Crystal & Symmetry & Case & Theory & Remark & Result & experiment \\
\hline
trigonal intermetallic Sr₆Pt₂Au & #162 & - & PBEsol+SOC & - & density of states within about 0.2 eV of the Fermi energy 0.507 states/eV per atom & - \\
hexagonal intermetallic BaRh₃Zn₂ & #191 & -3.6% biaxial strain in the (0001) plane & DFT (LDA) & doubtful: the average over energy may be far from the value at the Fermi level itself, and can even change the other way & density of states within about 0.2 eV of the Fermi energy 1.121 states/eV per atom & - \\
rhombohedral chromium gallium nitride Cr₂GaN & #160 & - & OFR2 & - & density of states within about 0.2 eV of the Fermi energy 0.735 states/eV per atom; avg. Fermi velocity vF 2.130 10⁵ m/s; spin polarisation of the electronic states near the Fermi level 29.30 %; maximum site-projected spin moment 2.286 Bohr magnetons & Cr2GaN (P63/mmc): ordered moment = 1.56 μB (for Cr, 6 K, neutron powder diffraction) \\
monoclinic Ga₄NAs₃ & #8 & - & DFT (LDA) & - & density of states within about 0.2 eV of the Fermi energy 0.052 states/eV per atom & - \\
rhombohedral AlB₄NP₄ & #160 & at 5 GPa & DFT-HSE06 & - & density of states within about 0.2 eV of the Fermi energy 0.129 states/eV per atom & - \\
Ba6CdBiSb & P-6 & - & WC & - & density of states within about 0.2 eV of the Fermi energy 0.686 states/eV per atom & - \\
L10 FeNi & #123 & - & DFT-PBEsol & - & density of states within about 0.2 eV of the Fermi energy 0.636 states/eV per atom; avg. Fermi velocity vF 4.494 10⁵ m/s; spin polarisation of the electronic states near the Fermi level -29.66 %; maximum site-projected spin moment 2.522 Bohr magnetons; energy relative to the CsCl-type phase -161.5 meV atom⁻¹ & Fe0.5Ni0.5 (alloy, Fm-3m): ordered moment = 2.6 μB (for Fe, neutron diffraction and magnetometry) \\
tetragonal intermetallic Hf₄Ru₅Zn & #123 & - & DFT (LDA) & - & density of states within about 0.2 eV of the Fermi energy 0.369 states/eV per atom & - \\
orthorhombic tungsten molybdenum chromium carbide W₂Mo₂CrC₅ & #38 & -4.5% biaxial strain in the (001) plane & DFT-r2SCAN & - & density of states within about 0.2 eV of the Fermi energy 0.183 states/eV per atom; mean in-plane stress (negative in compression) -45.08 GPa & - \\
tetragonal intermetallic FeIr₄In₃ & #123 & +2.4% biaxial strain in the (001) plane & PBEsol+SOC & - & density of states within about 0.2 eV of the Fermi energy 0.510 states/eV per atom; maximum site-projected spin moment 3.174 Bohr magnetons; maximum absolute m_orb over all atomic sites 0.092 Bohr magnetons & - \\
rhombohedral intermetallic Fe₃Co₂Al₃ & #160 & at 3 GPa & optPBE-vdW & - & density of states within about 0.2 eV of the Fermi energy 0.612 states/eV per atom; spin polarisation of the electronic states near the Fermi level 37.92 %; maximum site-projected spin moment 2.354 Bohr magnetons & - \\
monoclinic intermetallic Ta₂WMo₆ & #12 & +2% uniaxial strain along [001] & DFT-HSE06 & - & density of states within about 0.2 eV of the Fermi energy 0.386 states/eV per atom; strain energy per atom 5.862 meV atom⁻¹; uniaxial tensile stress (negative in compression) 6.040 GPa & - \\
V8Ge & I4/mmm & - & BEEF-vdW & - & density of states within about 0.2 eV of the Fermi energy 1.346 states/eV per atom & - \\
cubic rhenium germanide Re₃Ge & #223 & - & rev-vdW-DF2 & - & density of states within about 0.2 eV of the Fermi energy 0.964 states/eV per atom & - \\
Nb6FeSb2 & P-62m & on the lattice of Nb6FeBi2 & DFT (LDA) & - & density of states within about 0.2 eV of the Fermi energy 0.775 states/eV per atom & - \\
6R-tantalum disulfide & - & -4.5% biaxial strain in the (0001) plane & r2SCAN-L & - & density of states within about 0.2 eV of the Fermi energy 0.548 states/eV per atom & - \\